crystal, symmetry, case, theory, result, observed
Cu3Au-type Ni3Sn, -, under uniaxial strain of -0.8% in the [001] direction, r2SCAN, calculated density 9.780 g cm⁻³; ⟨d_NN⟩ 2.601 Å; minimum first-shell distance around Ni 2.601 Å; d_max from Ni to its first coordination shell 2.615 Å; mean transverse normal strain 0.282 %, -
Nb2Cu, P4/nmm, -, r2SCAN, calculated density 8.591 g cm⁻³; ⟨d_NN⟩ 2.700 Å; lattice constant a 3.266 Å; unit-cell edge length c 9.040 Å; Cu-site bond length averaged over the 14 nearest neighbours 2.869 Å, -
BaMg2P2, P-3m1, -, r2SCAN, calculated density 3.287 g cm⁻³; ⟨d_NN⟩ 2.753 Å; lattice constant a 4.362 Å; unit-cell edge length c 7.601 Å; shortest interatomic distance involving Mg 2.619 Å, "a = 4.367 Å (powder, Guinier X-ray diffraction)"
LaYGe2, Amm2, -, r2SCAN, calculated density 6.185 g cm⁻³; ⟨d_NN⟩ 2.882 Å; lattice constant a 4.048 Å; b lattice parameter 4.460 Å; unit-cell edge length c 11.09 Å, -
ScNbRh4, F-43m, -, r2SCAN, calculated density 9.627 g cm⁻³; ⟨d_NN⟩ 2.700 Å; lattice constant a 7.238 Å; Rh-site bond length averaged over the 6 nearest neighbours 2.559 Å, -
LaLu3S4F4, Imm2, -, r2SCAN, calculated density 7.100 g cm⁻³; ⟨d_NN⟩ 2.445 Å; lattice constant a 3.936 Å; b lattice parameter 15.16 Å; unit-cell edge length c 6.807 Å; average distance d_avg from La to the 3 nearest atoms 2.364 Å, -
In3CuCl4, I-42m, -, PBEsol, calculated density 3.363 g cm⁻³; ⟨d_NN⟩ 2.560 Å; lattice constant a 6.563 Å; unit-cell edge length c 12.61 Å; In-site bond length averaged over the 4 nearest neighbours 3.018 Å, -
Sc2Cd, P63/mmc, -, r2SCAN, calculated density 4.923 g cm⁻³; ⟨d_NN⟩ 2.977 Å; lattice constant a 4.961 Å; unit-cell edge length c 6.402 Å; Cd-site bond length averaged over the 11 nearest neighbours 3.153 Å, -
LiTaO2, P6_3/mmc, -, PBEsol, calculated density 9.681 g cm⁻³; ⟨d_NN⟩ 2.110 Å; lattice constant a 2.887 Å; unit-cell edge length c 10.45 Å; average distance d_avg from Ta to the 6 nearest atoms 2.133 Å, -
In2GaAlN2P2, Amm2, -, r2SCAN, calculated density 4.940 g cm⁻³; ⟨d_NN⟩ 2.140 Å; lattice constant a 3.586 Å; b lattice parameter 7.527 Å; unit-cell edge length c 10.37 Å; average distance d_avg from Ga to the 4 nearest atoms 2.181 Å, -
Sc2AlIn3Se6, Cm, -, PBEsol, calculated density 5.424 g cm⁻³; ⟨d_NN⟩ 2.741 Å; lattice constant a 6.591 Å; b lattice parameter 11.42 Å; unit-cell edge length c 7.922 Å; β angle of the conventional unit cell 106.1 °, -
Nd2PtCu, Amm2, -, PBEsol, calculated density 10.17 g cm⁻³; ⟨d_NN⟩ 2.825 Å; lattice constant a 4.339 Å; b lattice parameter 3.896 Å; unit-cell edge length c 10.57 Å; Nd-site bond length averaged over the 7 nearest neighbours 3.005 Å, -